Simulation summary

monoclinic BiHgOSe in C2, no. 5
functional: GGA-PBEsol
volume per atom: 21.8 Å^3/atom

orthorhombic Ir3Mg in Imm2, no. 44, 6 GPa
functional: HISS+SOC
volume per atom: 13.8 Å^3/atom

orthorhombic Al3Ag in Pmmm, no. 47
functional: PET-OMAD-S (machine-learned potential)
volume per atom: 16.3 Å^3/atom

GaSb (gallium antimonide), biaxially strained by +0.8% in the (111) plane
functional: PET-OMat-S (machine-learned potential)
volume per atom: 30.4 Å^3/atom

trigonal Cs3ClBr2 in P-3m1, no. 164
functional: MACE-MPA-0 (machine-learned potential)
volume per atom: 47.4 Å^3/atom

trigonal GaZnCsF6 in P312, no. 149
functional: SCAN+rVV10
volume per atom: 17.1 Å^3/atom

tetragonal BiSc2SbSe2 in P4mm, no. 99
functional: DFT-LDA
volume per atom: 23.4 Å^3/atom

tetragonal GaHg3Sr in I4mm, no. 107, -0.75% uniaxial strain parallel to [100]
functional: GGA-PBEsol
volume per atom: 24.5 Å^3/atom

hexagonal Tl2ThF6 in P-62m, no. 189
functional: r²SCAN
volume per atom: 17.5 Å^3/atom

monoclinic HPbOI in C2/m, no. 12
functional: r2SCAN+rVV10
volume per atom: 21.4 Å^3/atom
experiment: HPbOI (Pnma): volume 21.56 Å³/atom (diffraction)

VPbO2 in R-3m
functional: SevenNet-l3i5 (machine-learned potential)
volume per atom: 15.5 Å^3/atom

tetragonal Ti2Si in P4/nmm, no. 129
functional: GGA-PBEsol
volume per atom: 15.3 Å^3/atom

rhombohedral GaSbO3 in R3m, no. 160, 1.5 GPa
functional: SG4
volume per atom: 12.3 Å^3/atom

Nb3CoAl3Ge2 in P-62m
functional: HSE12
volume per atom: 14.9 Å^3/atom

Cr2O3 in R-3c
functional: r²SCAN
remark: not the ground state
volume per atom: 9.7 Å^3/atom
experiment: volume 9.64 Å³/atom (diffraction)

monoclinic Al5P2As3 in Cm, no. 8, 6 GPa
functional: HSE
volume per atom: 20.6 Å^3/atom

triclinic BeNa2GeSe3S in P1, no. 1, biaxially strained by +1.5% in the (001) plane
functional: PET-OMat-S (machine-learned potential)
volume per atom: 24.6 Å^3/atom

monoclinic AsP5 in Cm, no. 8
functional: r2SCAN+D3(BJ)
volume per atom: 20.4 Å^3/atom

TiNi5 in Cmmm, -1% uniaxial strain along [001]
functional: DFT-LDA
volume per atom: 10.6 Å^3/atom

hexagonal Pt5Sr in P6/mmm, no. 191
functional: vdW-DF-cx
volume per atom: 18.5 Å^3/atom
experiment: volume 18.35 Å³/atom (diffraction)

BaNi3 in R-3m
functional: SevenNet-0 (machine-learned potential)
volume per atom: 19.9 Å^3/atom

orthorhombic Ti2ScB4 in Immm, no. 71
functional: GGA-PBEsol
volume per atom: 10.1 Å^3/atom

rhombohedral AcCsSeTe in R3m, no. 160
functional: PET-OMat-S (machine-learned potential)
volume per atom: 43.0 Å^3/atom

tetragonal In2CO in I-42d, no. 122
functional: r²SCAN
volume per atom: 16.4 Å^3/atom